[DFT (PBEsol)] NbAs in I41md, +1.2% biaxial strain in the (100) plane (remark: without LO-TO splitting): maximum zone-center phonon frequency (no LO-TO splitting) = 267 cm^-1 [observed: unstrained NbAs (non-centrosymmetric body-centred tetragonal (NbAs type), I41md): highest zone-centre phonon = 268.2 cm⁻¹ (single crystal, 300 K, polarized micro-Raman)]
[DFT (r2SCAN)] MnCuN in #129, at 12 GPa: atomic volume = 9.5 Å^3/atom
[PET-OMat-S (machine-learned potential)] MgCdSeTe in R3m (remark: without LO-TO splitting): maximum zone-center phonon frequency (no LO-TO splitting) = 231 cm^-1
[DFT (r2SCAN)] PtZn3 in #123: resistivity–mean free path product in the basal plane = 10.54 10⁻¹⁶ Ω m², out-of-plane (c-axis) ρλ product = 7.927 10⁻¹⁶ Ω m²
[DFT (PBEsol)] Hf8In in #139: atomic volume = 21.4 Å^3/atom
[DFT (r2SCAN)] BeCd4SSe4 in Imm2: mass density = 5.253 g/cm3, nearest-neighbor distance averaged over all atoms = 2.521 Å, unit-cell edge length a = 4.089 Å, b lattice parameter = 4.127 Å, c lattice constant = 30.22 Å, mean distance between the beryllium site and the 4 closest atoms = 2.304 Å
[vdW-DF3-opt1] Nb3In in #123: DOS near E_F (about ±0.2 eV) = 0.642 states/eV per atom
[DFT (PBEsol)] CsO4I in #141: static relative permittivity = 7.6
[DFT (PBEsol)] GaAlIn2NAs3 in #25 (remark: without LO-TO splitting): maximum zone-center phonon frequency (no LO-TO splitting) = 492 cm^-1
[DFT (PBEsol)] Ti2ZnGe3 in Amm2: E_f = -0.48 eV atom⁻¹
[MS1] Ni4CuAgAl6 in #12: E_f = -0.52 eV atom⁻¹
[DFT (r2SCAN)] Ni3Rh in #221: net magnetic moment μ = 0.88 μ_B/atom